Simulation summary

1. TaCu<sub>2</sub>KSe<sub>4</sub> in Ama2, #40, (010) plane strained biaxially by -2%: PET-MAD-S 1.6 (machine-learned potential) mean atomic volume 25.6 Å^3/atom [measured: unstrained TaCu2KSe4 (Ama2): volume = 25.52 Å³/atom (diffraction)]
2. Ni<sub>5</sub>PtMn<sub>2</sub> in P4/mmm, #123, uniaxial strain ∥ [100]: -3%: PBEsol mean atomic volume 11.4 Å^3/atom
3. Au<sub>3</sub>Li in I4/mmm, #139, (001) plane strained biaxially by +1.5%: PET-MAD-S 1.6 (machine-learned potential) mean atomic volume 16.8 Å^3/atom [measured: unstrained Au3Li (Pm-3m): volume = 15.68 Å³/atom (diffraction)]
4. PtNi3Ge2Si2 in P4mm, -2% biaxial strain in the (001) plane: SevenNet-l3i5 (machine-learned potential) mean atomic volume 13.0 Å^3/atom
5. ordered Zr<sub>0.4</sub>Ti<sub>0.6</sub>N in R-3m, #166, uniaxial strain ∥ [1-100]: +2%: PBE mean atomic volume 10.7 Å^3/atom
6. Zn<sub>2</sub>CdTe<sub>3</sub> in P3m1, #156: vdW-DF-cx mean atomic volume 31.0 Å^3/atom
7. Pt<sub>2</sub>FeMn in Pmmm, #47, uniaxial strain ∥ [010]: +0.8%: MACE-MPA-0 (machine-learned potential) mean atomic volume 14.5 Å^3/atom
8. ordered Mg<sub>0.75</sub>Cd<sub>0.25</sub>F<sub>2</sub> in P2/m, #10: SevenNet-l3i5 (machine-learned potential) mean atomic volume 12.5 Å^3/atom